Simulation summary

DFT-HSE06 predicts that Mn4LiCo7Si4 (Amm2, #38) (pair arrangement: intermediate) (remark: doubtful: it includes the strain energy of another functional's geometry) has a defect pairing energy (negative when pairing is favourable) of 0.266 eV.
DFT-r2SCAN predicts that Tl2PbHfS4 (C2/c, #15) has a unit-cell edge length a of 15.59 Å, a length of lattice vector b of 8.277 Å and a c of 6.776 Å. As measured, it has a = 15.47, b = 8.226, c = 6.71 Å (on the paper's own axes).